[r²SCANh] X1 phase Y2SiO5: volume = 12.4 Å³/atom; vs measured: Y2SiO5 (C2/c): volume = 13.83 Å³/atom (diffraction)
[r²SCAN] tetragonal Ba3NiTe4 (P4/nmm): density = 5.49 g/cm³, energy above competing phases = 51 meV/atom, cohesive energy = 4.07 eV/atom, states at Fermi level = 0.16 per eV per atom
[r²SCAN+U] Mg15Mo4O21 (C2/m): largest atomic moment = 1.67 μB, magnetisation = 0.00 T
[HSE06 fit to orders] FeVO4 (Cc), transition: Néel: mean-field Néel temperature by the fit to orders in HSE06 = 410 K, Curie-Weiss temperature by the fit to orders in HSE06 = -475 K, magnon bandwidth by the fit to orders in HSE06 = 44 meV, magnon speed by the fit to orders in HSE06 = 16.7 km/s